NbAs2 (space group C2/m); PBEsol+DMFT; calculated E_gap 0.00 eV [experimental value: band gap = 0 eV (a metal, no gap)]
Pt6HfY (space group P4/mmm); WC (remark: doubtful: it includes the strain energy of another functional's geometry); E_form -1.09 eV per atom